Computed values

r²SCAN run on GaCuCl₄ in No. 82 finished: average volume per atom = 25.2 Å^3/atom [experimental value: GaCuCl4 (P-42c): volume = 24.90 Å³/atom (288 K, diffraction)]
LDA run on NiV₅ in No. 65 finished: average volume per atom = 12.2 Å^3/atom
B1WC run on Mg3HgTe4 in P-43m, at 6 GPa finished: average volume per atom = 29.6 Å^3/atom
r²SCAN run on V2Ni in Fmmm finished: average volume per atom = 12.1 Å^3/atom